ZrSn3S4Se4 [P3m1, No. 156] was studied in optB86b-vdW (remark: doubtful: the gap is so narrow that the bands may be crossed or inverted), where its calculated band gap equals 0.14 eV.
EuSnNP [P3m1, No. 156] was studied in DFT-PBE, where its volume equals 23.3 Å³/atom.
Within DFT-PBEsol, orthorhombic WP2 (+3.38% [100]/[010] shear strain) is found to have a density of states within about 0.2 eV of the Fermi level of 0.180 states/eV per atom, an energy relative to the unstrained cell of 6.974 meV/atom and a shear stress of 4.565 GPa.
Within DFT-PBE, CrSe2O6 [P21/c] is found to have a density of states within about 0.4 eV of the Fermi level of 0.304 states/eV per atom, a spin polarisation near the Fermi level of 100 % and a largest spin moment on one atom of 1.986 μB.
Within DFT-PBEsol, HMnO2 [I4/m] is found to have a density of states within about 0.4 eV of the Fermi level of 0.214 states/eV per atom, a largest spin moment on one atom of 3.677 μB and an energy relative to the P21/c structure of 89.21 meV/atom.
SnO [Pmn21, No. 31] (under biaxial strain of +1% in the (010) plane) was studied in PBE+D3(BJ), where its volume equals 18.8 Å³/atom. Experiment gives unstrained SnO (P4/nmm) a volume of 17.48 Å³/atom (diffraction).
Within DFT (LDA), In3AlN4 [Cmmm, No. 65] (remark: doubtful) is found to have a hole mass (harmonic mean over directions) of 0.396 m_e.
ZnGa2S2Se2 [Cmm2, No. 35] was studied in DFT-r2SCAN (remark: doubtful: it includes the strain energy of another functional's geometry), where its formation energy equals -0.81 eV/atom.
8H-ZnS (+1.5% strain applied along the [0001] axis) was studied in DFT-r2SCAN, where its static dielectric constant equals 8.6. Experiment gives unstrained ZnS (F-43m) a static permittivity of 8.9 (300 K, oscillator fit to infrared reflectivity).
Within LAK, LaOs4As12 [Im-3, No. 204] (remark: doubtful: it includes the strain energy of another functional's geometry) is found to have a formation energy of -0.38 eV/atom.
Within PET-OMat-S (machine-learned potential), CoPd [Imma, No. 74] is found to have an energy relative to the R-3m order of -12.89 meV/atom.
Within DFT-PBE, orthorhombic CaH2 (under biaxial strain of -1.6% in the (010) plane) is found to have a lattice constant a of 5.807 Å, a lattice constant b of 3.604 Å, a lattice constant c of 6.657 Å, a density of 2.007 g/cm³, a mean distance to the nearest neighbour of 2.271 Å and a shortest distance from Ca to its first shell of neighbours of 2.228 Å. As measured, CaH2 (Pnma) has a = 5.97, b = 3.602, c = 6.834 Å (150 K, diffraction, on the paper's own axes). As measured, unstrained CaH2 (orthorhombic, Pnma) has a density of 1.9 g/cm³ (calculated from unit cell).